compound	space group	method	remark	E_form [eV atom⁻¹]	expt.
ZrNi2Cu3	P6/mmm	LDA	-	-0.20	-
Co2WSi6	C222	SCAN+rVV10	doubtful: it includes the strain energy of another functional's geometry	0.00	-
KNaCa2I2Br4	Amm2	SevenNet-0 (machine-learned potential)	-	-1.88	-
Ga4AsPSb2	I-4	PBEsol	-	-0.22	-
MnFe3Au2C2	Pm	PBEsol	-	0.01	-
AgHg2GaSe4	I-42m	SevenNet-l3i5 (machine-learned potential)	-	-0.34	-
Ag2CuAsSe4	I-4	PBEsol	-	-0.06	-
Nb2SO3	Pm	TM	doubtful: it includes the strain energy of another functional's geometry	-2.01	-
Ag5Ge	C2/m	HSE06	-	0.07	-
CaPd2Zn2	I4/mmm	AM05	-	-0.47	-
Nb2TaRh	P4/mmm	HSE06	-	-0.30	-
MgScZr	I4mm	r²SCAN	-	-0.05	-
In2GaBSb2As2	Pmm2	r²SCAN	-	-0.02	-
W2VSi2C5	P3m1	PBEsol	-	0.26	-
Mg2Bi3As	C2	HSE06	-	-0.18	-
Nb4TaTi3Si4	C2/m	r2SCAN+SOC	-	-0.63	-
HfTaV2C4	Cmmm	SevenNet-l3i5 (machine-learned potential)	-	-0.52	-
ZnPtSn	F-43m	WC	-	-0.35	-
Cs2MgCdAs2	P-4m2	BEEF-vdW	-	-0.54	-
ZrTaSn	P4/nmm	HSE06	doubtful: it includes the strain energy of another functional's geometry	-0.43	-
CsCdAs	P4/nmm	HSE06	-	-0.49	-
GaAl3SbAs3	P3m1	PET-OMat-S+D3(BJ) (machine-learned potential)	-	-0.26	-
ZrNiSi	I4/mmm	MACE-MPA-0 (machine-learned potential)	-	-0.87	-
beta-diplatinum silicide	-	revTPSS	doubtful: it includes the strain energy of another functional's geometry	-0.67	Pt2Si (I4/mmm): formation enthalpy = -190 kJ/mol (298.15 K, calorimetry)
Be4S3O	P-43m	HSE06	-	-1.42	-
NaGeSb	P63mc	PBEsol	-	-0.17	-
GaInS3	Cmc21	optB88-vdW	-	-0.79	-
Ba4Pt2ZnCuSb4	Imm2	MACE-MPA-0 (machine-learned potential)	-	-0.84	-
Hf5Cu	P4/mmm	HSE06	-	0.00	-
Hf2CO	I41/amd	PBEsol	-	-1.79	-
CsNaH2	R3m	mBEEF	-	-0.17	-
Tl3TeBr	C2/m	rVV10	-	-0.52	-